Q: What does PBEsol give for B2PSb in R3m (-1% uniaxial strain along [11-20])?
A: The mean atomic volume is 14.5 Å³ per atom.

Q: What does N12 give for InPO4 in C2221 (remark: doubtful: it relaxed to a cell whose proportions differ from the given one's by over 8%)?
A: The mean atomic volume is 17.7 Å³ per atom.
Experiment gives InPO4 (Cmcm) a volume of 11.75 Å³/atom (diffraction).